Calculated properties

## β-Al₂TiO₅, substitutional Li impurity at the Al site, 1 in 12
DD-r²SCANH results
remark: doubtful
calculated largest E_g near the Fermi energy: 2.448 eV

## WZ InP, substitutional Bi impurity at the In site, 1 in 24
CAM-B3LYP results
calculated largest E_g near the Fermi energy: 3.068 eV
calculated HOMO-LUMO energy gap ΔE_HL: 3.068 eV
measured: InP (P63mc): band gap 1.42 eV (nanostructure, 300 K, photoluminescence)

## InSb3S2Te4 (space group P1), neutral S-on-Te antisite (next to 1 S, 3 Sb and 2 Te), 30-atom cell
HISS+SOC results
remark: doubtful: the step to a band edge, which was taken from another method's bands, may not hold here
calculated largest E_g near the Fermi energy: 0.789 eV
calculated HOMO-LUMO energy gap ΔE_HL: 0.789 eV

## hexagonal perovskite BaNiO₃, substitutional Ti impurity at the Ni site, 1 in 6
HSE06 results
calculated largest E_g near the Fermi energy: 3.200 eV
calculated HOMO-LUMO energy gap ΔE_HL: 3.200 eV

## Ga8PAs7 (space group Cmm2)
r²SCAN results
calculated largest E_g near the Fermi energy: 1.119 eV
calculated HOMO-LUMO energy gap ΔE_HL: 1.119 eV

## La1 Li2 Te4 Y1 (space group P2/m)
HSE06 results
calculated largest E_g near the Fermi energy: 1.652 eV
calculated HOMO-LUMO energy gap ΔE_HL: 1.652 eV

## Ge2 S1 Sn1 Te2 (space group Pm)
HSE06 results
calculated largest E_g near the Fermi energy: 1.128 eV
calculated HOMO-LUMO energy gap ΔE_HL: 1.128 eV

## ordered K₀.₅Li₀.₅CuCl₂ (space group I222), neutral antisite Li on the Cu sublattice, 32-atom cell
MS1 results
calculated largest E_g near the Fermi energy: 2.629 eV
calculated HOMO-LUMO energy gap ΔE_HL: 2.629 eV